Al₂BiAsTe₄ (space group P2/m)
functional: PBEsol
average distance from Al to its 6 nearest neighbors: 2.895 Å

CdZn₂HgSe₃Te (space group Cm)
functional: WC
heat of formation: -0.40 eV atom⁻¹

RaSrSTe (space group R3m)
functional: r²SCAN+rVV10
cell volume per atom: 36.2 Å³/atom

Mn₂CoGa (space group P4mm)
functional: MACE-MPA-0 (machine-learned potential)
elastic tensor component C44: 124.2 GPa
VRH Poisson's ratio: 0.211
longitudinal acoustic velocity (polycrystalline average): 4.963 km s⁻¹
aggregate shear-wave velocity VS: 3.003 km s⁻¹
ΘD (elastic): 434.4 K

Ag5Cu (space group P-3m1)
functional: EAM (force field)
Hill shear modulus: 33.05 GPa
Young's modulus (Voigt–Reuss–Hill average): 90.10 GPa
elastic tensor component C11: 168.3 GPa
elastic tensor component C12: 87.36 GPa
elastic tensor component C13: 75.40 GPa
elastic tensor component C33: 172.5 GPa

Cu₂ZnSiS₂Te₂ (space group C2), +0.75% biaxial strain in the (001) plane
functional: r2SCAN
cell volume per atom: 22.0 Å³/atom

ZrPd₂Cu (space group I4/mmm)
functional: AM05
heat of formation: -0.62 eV atom⁻¹

BaBe₂As₂ (space group I4/mmm)
functional: HSE06
remark: doubtful: it includes the strain energy of another functional's geometry
heat of formation: -0.76 eV atom⁻¹

CoNi₅ (space group P4/mmm), +1.6% uniaxial strain along [110]
functional: r2SCAN
net magnetic moment μ: 0.93 μB/atom

SrPb₂Bi (space group P4/mmm), +1.6% biaxial strain in the (110) plane, other dimensions held
functional: LDA
average vF: 6.267 10⁵ m/s
strain energy: 4.893 meV/atom
average of the two in-plane principal stresses (tension taken as positive): 1.616 GPa

NbNi₂ (space group Cmcm), -0.8% biaxial strain in the (001) plane
functional: PBEsol
remark: without LO-TO splitting
highest optical phonon frequency at Γ: 251 cm-1

SrEuCu₂As₂ (space group P3̄m1)
functional: PET-OMat-S (machine-learned potential)
heat of formation: -0.82 eV atom⁻¹

Ta₂VC₃ (space group P4/mmm)
functional: HISS
theoretical E_gap: 0.00 eV

CaSc2Rh3 (space group P4/mmm), on the lattice of CaSc2Pt3
functional: HSE12s
remark: without LO-TO splitting
highest optical phonon frequency at Γ: 262 cm-1

Ba2CaTe3 (space group P-3m1)
functional: LDA
remark: without LO-TO splitting
highest optical phonon frequency at Γ: 194 cm-1

rocksalt sodium fluoride, +3% biaxial strain in the (111) plane
functional: PET-OMat-S+D3(BJ) (machine-learned potential)
cell volume per atom: 12.8 Å³/atom
lab value: unstrained NaF (Fm-3m): volume 12.49 Å³/atom (341 K, diffraction)

CrSbF₆ (space group R3̄)
functional: PBEsol
elastic tensor component C44: 34.48 GPa
VRH Poisson's ratio: -0.006
longitudinal acoustic velocity (polycrystalline average): 3.112 km s⁻¹
aggregate shear-wave velocity VS: 2.207 km s⁻¹
ΘD (elastic): 288.0 K

PbSiTeO₆ (space group P312)
functional: SevenNet-0 (machine-learned potential)
compression modulus: 105 GPa

Zr₆HfAl (space group P6̄m2)
functional: PBEsol
remark: without LO-TO splitting
highest optical phonon frequency at Γ: 240 cm-1

Ba2GaAl (space group R3m), +4.5% biaxial strain in the (0001) plane
functional: PBEsol
DOS near EF (about ±0.2 eV): 0.822 states/eV per atom
strain energy: 30.29 meV/atom
average of the two in-plane principal stresses (tension taken as positive): 2.525 GPa

Sc₃N₂ (space group C2/m)
functional: LDA
DOS near EF (about ±0.4 eV): 0.388 states/eV per atom

ordered In₀.₂₅Al₀.₇₅N (space group R3m), +3.6% biaxial strain in the (0001) plane, other dimensions held
functional: HSE06
theoretical E_gap: 2.42 eV

Ti2Se (space group P63/mmc), -3.6% biaxial strain in the (0001) plane
functional: LAK
theoretical E_gap: 0.00 eV

Au₃Zn (space group P6̄m2)
functional: optB86b-vdW
compression modulus: 140 GPa

NaSrInF₆ (space group P312)
functional: optB88-vdW
remark: without LO-TO splitting
highest optical phonon frequency at Γ: 470 cm-1

AlSe2 (space group P-1)
functional: rVV10
highest Gamma-point phonon wavenumber of the calculated cell: 431.6 cm-1

NbSn2S6 (space group R-3)
functional: HSE06+D3(BJ)
remark: without LO-TO splitting
highest optical phonon frequency at Γ: 359 cm-1

Mg₃Co₂Ga (space group P4/mmm)
functional: PBEsol+DMFT
max. long-lived d moment (PM state): 0.484 μ_B
max. d-shell μ_inst: 1.373 μ_B
m*/m_band: 1.896

MgLaNO (space group P4/mmm)
functional: r²SCAN+rVV10
heat of formation: -2.01 eV atom⁻¹

Rh₂PtNiAl₄ (space group R3̄m)
functional: LDA
remark: doubtful: it includes the strain energy of another functional's geometry
heat of formation: -0.93 eV atom⁻¹

T′-phase lanthanum cuprate, +3% biaxial strain in the (110) plane
functional: PET-MAD-S 1.6 (machine-learned potential)
remark: without LO-TO splitting
highest optical phonon frequency at Γ: 465 cm-1
lab value: unstrained La2CuO4 (Cmce): highest zone-centre phonon 684 cm⁻¹ (10 K, infrared reflectance with Kramers-Kronig analysis)

Au₂Ga₂SeS₃ (space group Cm)
functional: HSE06
remark: doubtful: it includes the strain energy of another functional's geometry
alloy formation enthalpy from the I4̄2m parent compounds AuGaSe₂ and AuGaS₂: 1.507 meV/atom